Si3N4 with an overlayer of SiO2, model's 43 Si atoms bonded to four N in the amorphous Si3N4 in a stack by PBEsol on HSE06 geometries (remark: atoms' shifts narrowly missed their lab check; one small model of the interface; the frozen core made Si's shifts 12% too large in test molecules) -> mean initial-state Si 2p binding-energy shift (relative to the mean line inside the amorphous Si3N4) 0.04 eV, lowest initial-state Si 2p binding-energy shift (relative to the mean line inside the amorphous Si3N4) -0.51 eV, highest initial-state Si 2p binding-energy shift (relative to the mean line inside the amorphous Si3N4) 0.99 eV
SO2/NiAl(110) adsorption system with a bare substrate, coverage 1.08 per nm², intact by r²SCAN+rVV10 -> shortest bond from adsorbate O to surface Ni 2.21 Å, shortest bond from adsorbate S to surface Ni 2.15 Å, shortest bond from adsorbate O to surface Al 1.83 Å, largest change in S-O bond length on adsorption 0.218 Å
amorphous In-Ga-Zn oxide (In:Ga:Zn = 4:1:1), In atom (bonded to 5 O; 2.87 Å from the defect) at an O vacancy (charge 0; the missing O was bonded to 3 In; nearest metals In at 1.5 Å, In at 1.9 Å, In at 2.9 Å, In at 3.5 Å and In at 3.7 Å) by HSE06 on r²SCAN geometries (remark: such values missed their lab check, which had only other elements; a learned potential made the glass; the structure isn't a minimum in HSE06) -> quadrupole coupling C_Q of ¹¹⁵In 265 MHz
initially bare wurtzite ZnO(10-10), after replacing 3.0 O per nm² by S, reaction O(surface) + 1/2 S2(g) → S(surface) + 1/2 O2(g), 1.34 nm² cell by HSE06//r²SCAN+rVV10 (remark: not checked against measurements) -> mean reaction energy (from zero up to this coverage) 0.46 eV
formation of AlH* and Me-amd* from AlH(Me-amd)* on the CoAl(110) surface terminated by aluminum and cobalt, Me-amd: N,N'-dimethylacetamidinate by harmonic transition-state theory on optB88-vdW//rev-vdW-DF2 (remark: the same calculation in rev-vdW-DF2 missed its lab check on barriers) -> log10 of the forward rate constant in s⁻¹ (200 °C) -2.0, log10 of the forward rate constant in s⁻¹ (300 °C) 0.2, log10 of the forward rate constant in s⁻¹ (400 °C) 1.7, log10 of the backward rate constant in s⁻¹ (300 °C, per site at unit coverages) 9.1
H2Se on unpassivated, bare Co(0001), coverage 1.19 per nm², intact by vdW-DF2 (remark: at best metastable, as a reacted form is lower in r2SCAN+rVV10) -> shortest bond from adsorbate Se to surface Co 2.60 Å
hydroxylated m-HfO2(-111) (2.3 terminal OH/nm², 2.3 bridging OH/nm²), reaction Hf(NMe2)4 → Hf(NMe2)3* + NMe2* (with further changes of bonds; Hf(NMe2)4 = tetrakis(dimethylamido)hafnium), 1.31 nm² cell by r²SCAN+rVV10 -> Hf-O distance at the transition state (a bond that the reaction forms) 2.10 Å, N-Hf distance at the transition state (a bond that the reaction forms) 2.22 Å, Hf-N distance at the transition state (a bond that the reaction breaks) 3.09 Å, lower bound on the transition state's imaginary frequency 57 cm-1
Cu (111), bare, reaction Ru(dmbd)(CO)3 → Ru(dmbd)(CO)2* + CO* (Ru(dmbd)(CO)3 = tricarbonyl(2,3-dimethylbutadiene)ruthenium) at a full inhibitor layer of acetylacetone (enol) (bound by Hacac → C5H7O2* + ½ H2; 2.7 per nm²), 1.48 nm² cell, gas at 10 Pa by transition-state theory on r²SCAN+rVV10 (remark: not checked against measurements; the inhibitors move aside, over an unknown barrier; the product can fall back, so it assumes a further step that takes 1 s; with estimated vibrations) -> log10 of the net rate per site in s⁻¹, ignoring competing reactions (150 °C) -18.9, log10 of the net rate per site in s⁻¹, ignoring competing reactions (250 °C) -18.5, log10 of the net rate per site in s⁻¹, ignoring competing reactions (350 °C) -18.1
a-InGaZnO (In:Ga:Zn = 3:1:2), In atom (bonded to 5 O; 3.17 Å from the defect) at an O vacancy (charge +2; the missing O was bonded to 2 In and 2 Zn; nearest metals Zn at 2.1 Å, In at 2.4 Å, In at 2.5 Å, Zn at 2.5 Å and In at 3.2 Å) by r²SCAN (remark: such values missed their lab check, which had only other elements; a learned potential made the glass) -> quadrupole coupling C_Q of ¹¹⁵In -323 MHz, field-gradient asymmetry η 0.24
W in Pm-3n, Ru migration by the interstitial mechanism by r²SCAN (remark: not checked against measurements; activation energies built on it missed their lab check) -> migration barrier (in all three dimensions) 0.65 eV
rhombohedral ZnInGaO4 in R3m, substitutional iron impurity at the gallium site, ordered model, neutral, 5 unpaired electrons, 1e20 defects/cm³ by PBEsol (partly with r²SCAN force constants) + T-matrix and Boltzmann transport (remark: the same calculation in r2SCAN missed its lab check; leaves out scattering by the defect's spin or reorientation; the real, disordered material conducts heat much less well) -> mean phonon-defect scattering rate from the mass change alone (0.5 THz) 0.00024 ns⁻¹, mean phonon-defect scattering rate from the mass change alone (1 THz) 0.0038 ns⁻¹, mean phonon-defect scattering rate from the mass change alone (1.5 THz) 0.020 ns⁻¹, mean phonon-defect scattering rate from the mass change alone (2 THz) 0.059 ns⁻¹, mean phonon-defect scattering rate from the mass change alone (3 THz) 0.14 ns⁻¹, mean phonon-defect scattering rate from the mass change alone (4 THz) 0.88 ns⁻¹
reaction CCHCHCHCHCC* + O* → CCCHCHCHCC* + OH* on the Mo(110) surface by r²SCAN+rVV10//rev-vdW-DF2 (remark: not checked against measurements) -> reaction energy (each species adsorbed separately) 0.95 eV
ligand substitution [Zn(H2O)6]²⁺ + H2NSO3⁻ ⇄ [Zn(H2NSO3)(H2O)5]⁺ + H2O in aqueous medium, ligand, in any protonation state: sulfamate by ωB97M-V/SMD//B3LYP-D4 with no outer waters (remark: this method missed its lab check; the method's mean absolute error on like measurements is 8.1 log units) -> log10 of the binding constant at 25 °C 1.6, standard Gibbs energy of reaction at 25 °C -9.4 kJ/mol
single Cu atom on freestanding 1T-PtSe2 monolayer with one Se vacancy in the top Se layer, where it lands from below by r²SCAN+rVV10 (remark: this method missed its lab check) -> height above the sheet's mid-plane -2.20 Å
gaseous Zr(OiPr), name: isopropoxozirconium by ωB97X-D3(BJ) -> Hirshfeld charge on the Zr atom 0.14 e, Hirshfeld charge on the isopropoxo ligand -0.14 e, Hirshfeld spin population on the Zr atom 1.00, Hirshfeld spin population on the isopropoxo ligand 0.00
e + NiF3 → F + NiF2+ + 2e (dissociative ionization, gas phase) by ωB97M-V//ωB97X-D3(BJ) (remark: not checked against measurements) -> thermochemical threshold energy at 0 K 14.08 eV
the gas-phase reaction ZnCl2(NH2Me) → ZnCl2 + MeNH2 by ωB97M(2)//PBE0-D3(BJ) (remark: not checked against measurements) -> bond dissociation enthalpy at 298 K 97.2 kJ/mol
CsCl-type LiPd by GGA-PBEsol -> lattice constant a 2.938 Å; vs experiment: a = 2.986 Å (diffraction)
reaction CO2(a) → CO(a) + O(a) on RhSi(011) in the MnP structure with Si termination (axes b < a < c) by harmonic transition-state theory on rev-vdW-DF2 (remark: this method missed its lab check on barriers) -> log10 of the forward rate constant in s⁻¹ (200 °C) 6.9, log10 of the forward rate constant in s⁻¹ (300 °C) 8.1, log10 of the forward rate constant in s⁻¹ (400 °C) 8.9, log10 of the backward rate constant in s⁻¹ (300 °C, per site at unit coverages) 10.6, log10 of the reaction probability per collision from the gas (300 °C) -1.7
gaseous SiMe(NMe2)3⁺, doublet, cation of: tris(dimethylamino)(methyl)silane by ωB97X-D3(BJ) -> Si-C distance (center to ligand) 1.843 Å, shortest Si-N distance (center to ligand) 1.685 Å, longest Si-N distance (center to ligand) 1.759 Å, smallest C-Si-N angle 112 degrees, largest C-Si-N angle 118 degrees, smallest N-Si-N angle 95 degrees
SiH2I adsorbed on Si-terminated ZrSi2(021) (axes c < a < b) by r²SCAN+rVV10//rev-vdW-DF2 (remark: the same calculation in rev-vdW-DF2 missed its lab check) -> formation energy (against SiH4(g), HI(g) and H2(g)) -2.05 eV
gas-phase dissociative ionization e⁻ + BMe2(NMe3) → BMe(NMe3) + CH3⁺ + 2 e⁻ by CCSD(T)//ωB97X-D3(BJ) (remark: not checked against measurements) -> thermochemical threshold energy at 0 K 13.42 eV
amorphous form of Ga2O3, Ga atom (bonded to 5 O; 3.92 Å from the defect) at an O vacancy (charge 0; the missing O was bonded to 4 Ga; nearest metals Ga at 1.5 Å, Ga at 1.8 Å, Ga at 2.3 Å, Ga at 2.3 Å and Ga at 3.4 Å) by LAK on r²SCAN geometries (remark: such values missed their lab check; a learned potential made the glass) -> quadrupole coupling C_Q of ⁷¹Ga 17.2 MHz
rutile (100) TiO2/SiO2 SL, 3 and 3 cation planes in turn, stress-free, space group P2/m, the ideal rutile cell's axes by r²SCAN+rVV10 (remark: this method missed its lab check; undoped rutile TiO2 comes out much too soft) -> soft-mode frequency along a 330 cm-1, soft-mode frequency along b 222 cm-1, soft-mode frequency along c 122 cm-1, soft-mode share of the ionic permittivity along a 0.63, soft-mode share of the ionic permittivity along b 0.26, soft-mode share of the ionic permittivity along c 0.23